formula	symmetry	system	experimental value	theory	remark	result
gamma-Y₂Si₂O₇	P2₁/c, monoclinic	-	-	DFT-r2SCAN	-	r2SCAN-calculated ε_inf 3.09
HfW₂O₈	C2/m, monoclinic	-	-	DFT-HSE06	-	computed smallest valence-to-conduction band separation at the same k-point 4.98 eV
SmCo₂Si₂	I4/mmm, tetragonal	(116) surface, no spin	-	DFT-r2SCAN	-	work function 3.88 eV
Pd₇In	I4/mmm, tetragonal	(116) surface	-	DFT-r2SCAN	-	work function 4.89 eV
SiC₆P₂H₁₈Cl₄	P2₁/c, monoclinic	(112̄) surface	-	r2SCAN+rVV10	-	surface energy γ 0.15 J m⁻²
Mg₅Te₄S	I4̄m2, tetragonal	-	-	G0W0 with the Wannier-Mott model (from r2SCAN)	with the binding by the Wannier-Mott model	computed optical band gap (G0W0-BSE) 3.83 eV; lowest direct excitonic transition energy from G₀W₀ and the Bethe–Salpeter equation 3.83 eV
TiV2O4	C2/m	(001) surface	-	r2SCAN+rVV10	-	surface energy γ 1.47 J m⁻²
NbSi	Immm	-	-	DFT-r2SCAN	-	formation energy of the most stable exchange antisite pair 4.18 eV
BaAu2GeSe4	I222	-	-	r2SCAN+rVV10	-	computed electronic band gap 0.61 eV
Ag₂₄Mg₇ScF₄₈	P1̄, triclinic	-	-	DFT-r2SCAN	the magnetic order is undecided	net magnetization 0.09 μB per atom
PbTi2O6	C2/m	-	-	B3LYP	-	computed electronic band gap 2.46 eV
Sm2Ti2O7	Fd-3m	-	bulk modulus = 185.4 GPa (pyrochlore, single crystal, single-crystal high-pressure XRD)	DFT-r2SCAN	-	incompressibility 202 GPa
Ti₅Si₂C₃	R3̄m, rhombohedral	-	-	DFT-r2SCAN	-	shear modulus μ 142 GPa; Young modulus 340 GPa
Au₂WO₄	P1̄, triclinic	-	-	DFT-HSE06	-	computed electronic band gap 1.91 eV
Ni₅GeAs	P4/mmm, tetragonal	-	-	DFT-r2SCAN	-	average volume per atom 11.9 Å3/atom
Zn₂SeS	P4̄m2, tetragonal	(100) surface	-	r2SCAN+rVV10	-	CBM depth below vacuum (semi-local functional) 3.89 eV; E_vac − E_VBM (semilocal DFT) 6.06 eV
Sr₃LaV₃O₁₀	P4/mmm, tetragonal	neutral vanadium vacancy defect (Va(V)), V-rich	-	DFT-r2SCAN	-	ΔEf 3.54 eV
YPtAl	Pnma, orthorhombic	-	-	DFT-r2SCAN	-	average volume per atom 19.6 Å3/atom
Ba₂GeTe₂Se₂	P2₁/m, monoclinic	-	-	r2SCAN+rVV10	-	computed smallest valence-to-conduction band separation at the same k-point 1.10 eV
Bi₇Ta₃O₁₈	P1, triclinic	-	-	G0W0@r2SCAN (with r2SCAN's spin-orbit coupling added)	-	computed direct bandgap Eg,dir (G0W0 with SOC) 3.81 eV; computed difference between the direct and fundamental band gaps (G0W0+SOC) 0.15 eV
HfTaN	P3m1	-	-	DFT-r2SCAN	-	density ρ 14.50 g/cm³; energy above the lowest-energy combination of other phases 78 meV per atom; E_coh 7.57 eV per atom; D(EF) 0.20 per eV per atom
Ni₂B	I4/mcm, tetragonal	(111) surface, no spin	-	DFT-PBEsol	-	work function 5.04 eV
Ti3GeC2	P63/mmc	-	band gap = 0 eV (MAX phase, a metal, no gap)	DFT-r2SCAN	-	computed electronic band gap 0.00 eV
CaV3O6	P42/nmc	-	-	r2SCAN+U	-	largest atom-resolved magnetic moment 1.60 μB; μ_0M_s 0.56 T; spin polarization ratio at the Fermi energy (absolute value) 100 %; lowest energy among non-FM spin configurations, referenced to FM 11 meV per magnetic atom
Ti₆NiC₄	C2/m, monoclinic	-	-	DFT-r2SCAN	-	mean surface energy of the equilibrium morphology 1.797 J m⁻²; area fraction of the dominant facet family in the Wulff shape 46 %; equilibrium morphology flatness 1.24; elongation ratio of the Wulff shape 1.03; ECS sphericity 0.87; energy of formation for a particle 5 nanometres in size -0.526 eV per atom
Ga	Cmce, orthorhombic	(131) surface	Ga (Cmce): mean surface energy = 0.77 J/m² (293 K)	r2SCAN+rVV10	-	surface energy γ 1.00 J m⁻²
Ca₂RhIrO₆	C2/m, monoclinic	-	-	DFT-r2SCAN	-	net magnetization 0.00 μB per atom
cubic PbTiO₃	-	-	PbTiO3 (tetragonal, P4mm): density = 7.94 g/cm³ (calculated from crystal structure)	DFT-HSE06	-	computed smallest valence-to-conduction band separation at the same k-point 2.73 eV; density ρ 8.34 g/cm³
BiAlO₃	Pcca, orthorhombic	-	-	DFT-r2SCAN	-	average volume per atom 13.3 Å3/atom
BaYCuTe₃	Cmcm, orthorhombic	-	-	DD-r2SCANH with spin-orbit coupling	-	bandgap difference (lowest direct − fundamental, DD-r2SCANH) 0.39 eV
Nd₂BC	C2/m, monoclinic	-	-	r2SCAN+D4	4f levels left out	computed electronic band gap 0.00 eV
KAlF4	P21/m	-	-	r2SCAN+rVV10	-	incompressibility 50 GPa